Computed values

Calculations on AlKGe3O8 [Cm] with r²SCAN + spin-orbit coupling yield a band gap E_g including spin-orbit coupling (r2SCAN) of 3.96 eV.

Calculations on Ce2Fe2O5S2 [I4/mmm] with hybrid DFT (HSE06) yield a calculated minimum direct band gap of 1.27 eV.

With hybrid DFT (HSE06), we obtain for SnTi3Ca4Si4O20 [P-1] a calculated E_gap of 4.95 eV.

Calculations on SnIn8La2 [P4/mmm] with DFT (r2SCAN) yield a La-5d N(E_F) per eV per La atom of 0.66, a La-4f N(E_F) per eV per La atom of 0.11, an In-5s N(E_F) per eV per In atom of 0.080, an In-5p N(E_F) per eV per In atom of 0.32, a Sn-5s N(E_F) per eV per Sn atom of 0.20 and a Sn-5p N(E_F) per eV per Sn atom of 0.22.

With DFT (r2SCAN), we obtain for Cu2NbTiSi4 [P4mm] a real part of the dielectric constant at a wavelength of 633 nm of 4.6 and an imaginary part of the dielectric function at 633 nm of 29.

With r²SCAN shifted to the HSE06 gap, we obtain for cesium dihydrogen phosphite [P21/c] an E_onset (direct absorption, α = 1/μm) of 7.94 eV, a calculated onset–gap separation (E_onset − E_gap) of 0.03 eV, an E_onset (direct absorption, α = 10/μm) of 8.19 eV, an α_direct at λ = 589 nm of 0.00 per μm and an ideal solar cell efficiency for a 0.5 μm thick absorber with direct absorption only of 0.0 %.

With r²SCAN shifted to the HSE06 gap, we obtain for KC4O2F2 [P2/c] an E_onset (direct absorption, α = 1/μm) of 5.38 eV, a calculated onset–gap separation (E_onset − E_gap) of 0.10 eV, an E_onset (direct absorption, α = 10/μm) of 5.43 eV, an α_direct at λ = 589 nm of 0.00 per μm and an ideal solar cell efficiency for a 0.5 μm thick absorber with direct absorption only of 0.0 %.

With r²SCAN+U+rVV10, we obtain for Fe2Rb3Cl8 [C2/m] a largest sphere-integrated spin magnetisation of 3.72 μ_B.

With r²SCAN+rVV10, we obtain for Bi2Ag3K2Rb [R-3m] an average Bader volume per Rb atom of 31.1 Å³, an average Bader volume per K atom of 22.3 Å³, an average Bader volume per Ag atom of 28.1 Å³ and an average Bader volume per Bi atom of 46.9 Å³.

With DFT (r2SCAN), we obtain for PtY4PS2 [P2/m] a plasma frequency ω_p of 2.67 eV, a r.m.s. Fermi speed of 3.40 ×10⁵ m/s, a ρλ of 24.7 ×10⁻¹⁶ Ω m², a smallest principal plasma frequency of 2.28 eV, a largest principal value of ω_p of 2.93 eV and a product of bulk resistivity and mean free path (ρ_0λ) along the optimal axis of 21.3 ×10⁻¹⁶ Ω m².

With DFT (r2SCAN), we obtain for NiCu2O2 [C2/c] an electron density-of-states effective mass of 1.9 m₀, a conduction band effective density of states N_c at 300 K of 6.8e+19 cm^-3, a splitting between the lowest CB and the next like-spin CB of 0.46 eV, a hole mass of 1.5 m₀, a m_h* (DOS) of 1.7 m₀ and an effective density of states in the valence band at 300 K of 5.8e+19 cm^-3.

With DFT (r2SCAN), we obtain for Li4AmSb2 [R-3m] a formation energy of -0.83 eV per atom.

Calculations on Rb3Ce2BiTe6 [C2/m] with r²SCAN+rVV10 yield an electron band mass of 44.00 m₀.

Calculations on C8H16LiNO [P-1] with hybrid DFT (HSE06) yield a calculated E_gap of 3.89 eV.

With DFT (r2SCAN), we obtain for In6CoCa [P4/mmm] a n(Co 3d) per atom summed over filled states of 8.0, an occupied Co 3d band centre relative to E_F of -1.28 eV, a n(In 5s) per atom summed over filled states of 1.1, an occupied In 5s band centre relative to E_F of -5.67 eV, a n(In 5p) per atom summed over filled states of 2.2 and an occupied In 5p band centre relative to E_F of -3.12 eV.

Calculations on Li3CmI6 [C2] with r²SCAN+rVV10 shifted to the HSE06 gap yield a static index of refraction (electronic only) of 2.01, a high-frequency dielectric constant of 4.02, an index of refraction at 589 nm of 2.06, a zero-frequency electronic birefringence Δn(0) of 0.017, an optical anisotropy Δn (589 nm) of 0.020 and an Abbe number V_d of 24.

With DFT (r2SCAN), we obtain for In2RhRu [Fm-3m] a K_0 of 178 GPa.

Calculations on PuCaRa2O6 [C2/m] with DFT (r2SCAN) yield a m_h* (∥ b) of 3.2 m₀ and a m*_h,a of 4.7 m₀.

With DFT (r2SCAN), we obtain for Tl3Sc2CrS6 [C2/m] a Neel temperature of 11 K, a molecular-field ordering temperature of 15 K, a T_CW of 2.9 K and a spin wave (SW) bandwidth W_SW of 4.1 meV.

With DFT (r2SCAN), we obtain for ScHf2Ru3 [P-3m1] a total DOS at the Fermi energy calculated with SOC of 0.27 per eV per atom and an E_coh with spin-orbit coupling of 6.55 eV per atom.

With r²SCAN+rVV10, we obtain for C18H14F4I2N2S2 [P-1] a mean Bader effective charge Q_B of C of 0.20 e, a mean Bader effective charge Q_B of H of 0.06 e, a mean Bader effective charge Q_B of N of -1.30 e, a mean Bader effective charge Q_B of S of 0.24 e, a mean Bader effective charge Q_B of I of 0.20 e and a mean Bader effective charge Q_B of F of -0.68 e.

With DFT (r2SCAN), we obtain for Zr2Na4Si3O12 [R-3c] a mean atomic volume of 12.9 Å^3/atom. Measurements on it find a volume of 12.56 Å³/atom (diffraction).

Calculations on BiAuSb [C2] with r²SCAN+rVV10 yield an unsigned quadrupole coupling constant (QCC) of Sb of 65.1 MHz and a highest zero-field quadrupole resonance frequency of the Sb nuclei of 17.9 MHz.

With r²SCAN+rVV10, we obtain for C34H28CaN2O8P2 [C2] a mean atomic volume of 10.1 Å^3/atom.